r2SCAN+D3 run on full-Heusler Ni2HfSn finished: longitudinal velocity of sound = 4.69 km/s, shear sound velocity = 2.27 km/s, Debye characteristic temperature = 304 K [measured: Debye temperature = 280 K (calorimetric, low-temperature specific heat)]
rVV10 run on BaMn2P2 in I4/mmm, no. 139 finished: longitudinal velocity of sound = 5.22 km/s, shear sound velocity = 2.93 km/s, Debye characteristic temperature = 361 K [measured: Debye temperature = 348 K (ThCr2Si2-type tetragonal, single crystal, calorimetric, low-temperature heat capacity)]
r2SCAN+D4 run on half-Heusler TiNiSn finished: longitudinal velocity of sound = 5.77 km/s, shear sound velocity = 3.26 km/s, Debye characteristic temperature = 420 K [measured: Debye temperature = 417 K (calorimetric, low-temperature specific heat)]
rVV10 run on Mn5Si3-type Zr5Si3 in P63/mcm, no. 193 finished: longitudinal velocity of sound = 6.41 km/s, shear sound velocity = 3.76 km/s, Debye characteristic temperature = 461 K [measured: Debye temperature = 434 K (calorimetric, low-temperature specific heat)]
PBEsol run on fct FePt finished: longitudinal velocity of sound = 4.95 km/s, shear sound velocity = 2.71 km/s, Debye characteristic temperature = 376 K [measured: FePt (L1_0, P4/mmm): Debye temperature = 340 K (correlated Debye model)]
revTPSS run on Mg3Cd in P63/mmc finished: longitudinal velocity of sound = 4.57 km/s, shear sound velocity = 2.55 km/s, Debye characteristic temperature = 304 K [measured: Debye temperature = 290 K (measured at about half the Debye temperature)]
optB86b-vdW run on CrB-type NbB finished: longitudinal velocity of sound = 8.45 km/s, shear sound velocity = 5.18 km/s, Debye characteristic temperature = 755 K [measured: Debye temperature = 566 K (0 K)]
vdW-DF-cx run on Sr in Fm-3m finished: longitudinal velocity of sound = 2.79 km/s, shear sound velocity = 1.59 km/s, Debye characteristic temperature = 129 K [measured: longitudinal speed of sound = 2780 m/s (293 K), transverse speed of sound = 1530 m/s (fcc, 298 K), Debye temperature = 147 K (low temperature)]
r2SCAN run on cubic BaSnO3 in Pm-3m finished: longitudinal velocity of sound = 6.42 km/s, shear sound velocity = 3.79 km/s, Debye characteristic temperature = 517 K [measured: longitudinal speed of sound = 6150 m/s (cubic perovskite), transverse speed of sound = 3814 m/s, or 3.814 km/s (cubic, ceramic, about 95% dense, ultrasonic pulse-echo), Debye temperature = 522 K (cubic, ceramic, from elastic constants, about 95% dense, ultrasonic pulse-echo)]
revPBE+D3 run on PdPb2 in I4/mcm, no. 140 finished: longitudinal velocity of sound = 2.98 km/s, shear sound velocity = 1.39 km/s, Debye characteristic temperature = 164 K [measured: Debye temperature = 152 K (calorimetric, low-temperature specific heat)]
optB86b-vdW run on LuCoC2 in Amm2, no. 38 finished: longitudinal velocity of sound = 5.84 km/s, shear sound velocity = 3.32 km/s, Debye characteristic temperature = 485 K [measured: Debye temperature = 444 K (orthorhombic CeNiC2-type, calorimetric, low temperature specific heat)]
optB88-vdW run on hcp Sc in P63/mmc finished: longitudinal velocity of sound = 5.68 km/s, shear sound velocity = 3.25 km/s, Debye characteristic temperature = 373 K [measured: longitudinal speed of sound = 5.57 km/s, transverse speed of sound = 3.07 km/s, Debye temperature = 352 K (low-temperature limit)]